Computed values

1. V$_{6}$MoSe$_{14}$ (No. 146): HSE theoretical band gap 0.82 eV
2. RbNa2Th6Mg8P8N6H (P3m1): r²SCAN+rVV10 theoretical band gap 0.11 eV
3. CsAg (No. 225): HSE theoretical band gap 1.24 eV
4. Zn$_{3}$PtW$_{4}$O$_{16}$ (No. 2): r²SCAN+U theoretical band gap 1.42 eV
5. Mg26GeSe27 (F-43m): HSEsol theoretical band gap 1.93 eV
6. Mg$_{7}$Nb$_{18}$O$_{36}$ (No. 6): GGA-PBEsol theoretical band gap 0.00 eV
7. Ba$_{2}$NF (No. 166): HSE theoretical band gap 1.85 eV
8. Cu2ZnSiSe4 (P-42m): HSE06 with spin-orbit coupling theoretical band gap 1.10 eV; vs observed: Cu2ZnSiSe4 (Pmn21): band gap 2.35 eV (roughly, a direct gap, at room temperature, by electrolyte electroreflectance, on a single crystal)
9. BiCu$_{3}$Al$_{4}$O$_{12}$ (No. 204): HSE theoretical band gap 2.52 eV
10. Ta$_{13}$O$_{33}$ (No. 12): HSE theoretical band gap 0.00 eV
11. Zn$_{2}$GeSiAs$_{4}$ (No. 82): HSE06 with spin-orbit coupling theoretical band gap 1.35 eV
12. LiGdMg$_{14}$Se$_{16}$ (No. 139): HSEsol theoretical band gap 2.53 eV